Simulation summary

compound; symmetry; system; lab value; method; remark; calculated minimum vertical band gap [eV]
Zn2MgO3; P3m1; -; Zn2MgO3 (alloy, P63mc): band gap 3.99 eV (film, optical transmission); GW (G₀W₀@PBE); -; 2.646
KTaO3; Pm-3m; -1.2% biaxial strain in the (001) plane; unstrained KTaO3 (Pm-3m): smallest direct gap 4.35 eV (single crystal, spectroscopic ellipsometry); WC+SOC; -; 2.520
rutile SnO2; -; initial structure: rutile; band gap 3.6 eV (tetragonal); HSE; -; 2.689
GaP; -; pressurized to 1 GPa; GaP (F-43m) at ambient pressure: smallest direct gap 2.8 eV; GW (G₀W₀@PBEsol); -; 2.839
vacancy-ordered double perovskite SnRb2Cl6; -; pressurized to 2 GPa; SnRb2Cl6 (Fm-3m) at ambient pressure: optical gap 4.42 eV (powder, diffuse reflectance); HSE06@PBE; -; 3.714
cubic perovskite CaCsBr3; Pm-3m; -; -; GW (G₀W₀@PBEsol); -; 6.929
InP; -; biaxially strained by -1.5% in the (001) plane, cell otherwise fixed; unstrained InP (zincblende, F-43m): band gap 1.34 eV (300 K, direct); GLLB-SC; -; 1.639
half-Heusler SnAuSc; F-43m; -; -; DFT-LDA; -; 1.434
alpha-B6O; -; -1% isotropic strain within the (0001) plane; -; HSE06@PBE; -; 2.880
NaCl-type SrSe; -; -0.75% strain applied along the [001] axis; unstrained SrSe (NaCl type, Fm-3m): smallest direct gap 4.47 eV (single crystal, 2 K, direct gap at X point); HSE; -; 3.659
CaCN2; R-3m; pressurized to 10 GPa; -; HSE06@PBE; -; 5.630
zinc-blende BAs; -; uniaxially strained by +3.6% along [111], zero transverse strain; unstrained BAs (zinc blende, F-43m): smallest direct gap 4.12 eV (300 K, spectroscopic ellipsometry); GW (G₀W₀@PBE); -; 3.440
rhombohedral AlLaO3; -; -; band gap 5.6 eV (perovskite); HSE06@PBE; -; 5.988
matlockite-type SrFBr; P4/nmm; -; -; GGA-PBEsol; -; 5.021
ceria (CeO2); -; pressurized to 4 GPa; CeO2 (fluorite, Fm-3m) at ambient pressure: smallest direct gap 3.37 eV (powder, diffuse reflectance); HSE; -; 3.831
CoVSi; F-43m; -; -; vdW-DF-cx; -; 1.063
smithsonite (ZnCO3); R-3c; -; -; DFT-LDA; -; 4.534
ZnCa2P2; I4/mmm; -; -; PBEsol+D3(BJ); doubtful: the gap is so narrow that the bands may be crossed or inverted; 0.958
MgGeN2; R-3m; +1.6% uniaxial strain along [0001]; MgGeN2 (Pna21): band gap 4.28 eV (film, optical transmittance); HSE06@PBE; -; 4.004
ordered In0.5Al0.5N; R3m; +0.5% isotropic strain within the (0001) plane; In0.5Al0.5N (alloy, wurtzite, P63mc): optical gap 2.56 eV (film, sputtered on sapphire, degenerate n-type 10^20-10^21 cm-3, Burstein-Moss shifted); r2SCAN+rVV10; -; 1.242
chalcopyrite NaPN2; -; +4.5% isotropic strain within the (001) plane; -; GLLB-SC; -; 7.347
Li2CN2; I4/mmm; -1.5% isotropic strain within the (001) plane; -; HSE; -; 4.982
rock-salt BaS; Fm-3m; -; smallest direct gap 3.94 eV (NaCl type, single crystal, 2 K, direct gap at X point); PBE0; -; 4.064
TlNaO2; R-3m; -; -; r²SCAN; -; 1.146
ZnO; F-43m; +2% biaxial strain in the (111) plane; unstrained ZnO (zinc blende, F-43m): band gap 3.27 eV; GW (G₀W₀@PBE); -; 1.674
Al2InSb2As; I-4m2; -; -; PBE0@PBE; -; 1.605
beta-SiC; -; +4.5% strain applied along the [111] axis; unstrained SiC (cubic, F-43m): smallest direct gap 6.0 eV (300 K); r²SCAN; -; 4.713
AlBP2; P3m1; -; -; HSEsol; -; 2.067
ordered Sc0.5Al0.5N; P3m1; -1.2% isotropic strain within the (0001) plane; -; GW (G₀W₀@PBE); -; 4.436
CaZn2P2; P-3m1; -3% uniaxial strain along [0001], other dimensions held; -; HSE06@PBE; -; 1.681
matlockite-type SrFI; -; using the BaFI cell parameters; -; GGA-PBEsol; -; 3.939
ordered AlAs0.5Sb0.5; P-4m2; +1% isotropic strain within the (001) plane; -; HSE03; -; 1.222